DFT results

* L10 NiFe: EAM (force field) cell volume per atom 11.3 Å^3/atom [experimental value: volume 11.49 Å³/atom (diffraction)]
* strontiofluorite (strontium difluoride), -1.5% equibiaxial strain in (001): DFT (PBEsol) (remark: without LO-TO splitting) highest phonon wavenumber at q = 0 (without LO–TO splitting) 299 cm-1 [experimental value: unstrained SrF2 (fluorite, Fm-3m): highest zone-centre phonon 383 cm⁻¹ (300 K)]
* Sr2HfTiO6 [P4/m]: MACE-MPA-0+D3(BJ) (machine-learned potential) cell volume per atom 12.9 Å^3/atom
* Sn₃Ge₃Si₂ [P3m1], -1% equibiaxial strain in (112̄0): SevenNet-0 (machine-learned potential) E_strained − E_unstrained 1.099 meV atom⁻¹, mean in-plane stress σ∥ (positive = tensile) -0.641 GPa
* Sc2In2GaN5 [R3m]: PET-OMat-S (machine-learned potential) (remark: without LO-TO splitting) highest phonon wavenumber at q = 0 (without LO–TO splitting) 621 cm-1
* NaCl-type neodymium monoselenide: DFT (PBE) density of states within about 0.2 eV of the Fermi energy 2.139 states/eV per atom, average vF 1.116 10⁵ m/s, DOS spin polarization near EF 87.46 %, highest spin moment of any atom 3.246 μB [experimental value: ordered moment 1.57 μB (cubic, for Nd, 4.2 K)]
* Mg₂NF [P3̄m1]: DFT (PBE) (remark: doubtful: the gap is so narrow that the bands may be inverted) hole effective mass (harmonic mean over directions) 0.319 m_e
* La₂FeAlO₆ [P4/mmm]: DFT (PBE) (remark: doubtful) net magnetization 0.23 μB/atom
* Cd₅S₄Se [Imm2]: SevenNet-0+D3(BJ) (machine-learned potential) heat of formation -0.65 eV atom⁻¹
* WMoSe4 [P-6m2], -3.6% biaxial strain in the (0001) plane: HSE06@PBE (remark: doubtful: the step to a band edge, which was taken from another method's bands, may not hold here) calculated energy gap 1.33 eV [experimental value: Mo0.5W0.5Se2 (monolayer, P63/mmc): optical gap 1.57 eV (monolayer, 300 K, photoluminescence)]
* Ca₄Ni₆WO₁₆ [Fmm2]: PBE+U cell volume per atom 16.7 Å^3/atom
* Cd₂Be₂ZnTe₅ [R3m]: SevenNet-0 (machine-learned potential) B0 44 GPa
* HfTi₂SiO₈ [Pmmm]: DFT (PBEsol) CBM effective mass 0.87 m_e
* LuIn2Ga [P4/mmm]: PBE+D3(BJ) cell volume per atom 21.5 Å^3/atom
* TaNbMo₂O₁₁ [R3m]: PET-OMat-S+D3(BJ) (machine-learned potential) cell volume per atom 15.8 Å^3/atom
* TiBiLa₂O₆ [R3]: DFT (PBE) highest spin moment of any atom 0.334 μB
* Cu₂MnV₃O₈ [P31c]: DFT (r2SCAN) calculated band gap on the k-point mesh, which may exceed the true gap (0 if below 0.1 eV) 0.24 eV
* Ruddlesden-Popper Sr2SnO4 [I4/mmm], -1.2% biaxial strain in the (100) plane: rigid-ion Morse (force field) cell volume per atom 14.8 Å^3/atom
* Ni₅Mg₄Ga [P4/m]: PET-OMat-S (machine-learned potential) heat of formation -0.22 eV atom⁻¹
* Ge₂SiC [P4̄m2], -1% equibiaxial strain in (001): DFT (PBEsol) density of states within about 0.2 eV of the Fermi energy 0.080 states/eV per atom, E_strained − E_unstrained 2.486 meV atom⁻¹, mean in-plane stress σ∥ (positive = tensile) -2.191 GPa
* PdNi₃ [Pmmm]: EAM (force field) (remark: without LO-TO splitting) highest phonon wavenumber at q = 0 (without LO–TO splitting) 283 cm-1
* Ru₂PtAg [P3m1]: SCAN density of states within about 0.4 eV of the Fermi energy 0.655 states/eV per atom
* Mg₃Cd₃Zn₂S₈ [C2/m], at 1.5 GPa: DFT (PBE) cell volume per atom 18.3 Å^3/atom
* GaAl2 [I4/mmm], at 5 GPa: PET-OMAD-S (machine-learned potential) cell volume per atom 15.5 Å^3/atom
* wurtzite gallium monophosphide: GFN1-xTB (tight binding) cell volume per atom 22.5 Å^3/atom [experimental value: GaP (F-43m): volume 20.24 Å³/atom (diffraction)]
* fct iron platinum, +1% equibiaxial strain in (001): SevenNet-0 (machine-learned potential) E_strained − E_unstrained 1.937 meV atom⁻¹, mean in-plane stress σ∥ (positive = tensile) 2.127 GPa
* Al₂PAs [P3m1], under uniaxial strain of -1% in the [0001] direction: GFN1-xTB (tight binding) cell volume per atom 21.3 Å^3/atom
* Ga3Ge2 [R-3m]: optB88-vdW density of states within about 0.2 eV of the Fermi energy 0.448 states/eV per atom
* Sr₂HfZrN₄ [C2/m], under uniaxial strain of +4.5% in the [100] direction: HSE06@PBE calculated direct band gap 1.501 eV
* TlI (thallous iodide), 2D form, +1.5% in-plane biaxial strain: PBE0@PBE calculated direct band gap 4.269 eV
* CdHgSSe [Pmm2]: DFT (r2SCAN) heat of formation -0.49 eV atom⁻¹
* ZnIn₂Se₄ (zinc indium selenide) [I4̄], -2% equibiaxial strain in (001): DFT (PBE) E_strained − E_unstrained 3.383 meV atom⁻¹, mean in-plane stress σ∥ (positive = tensile) -0.992 GPa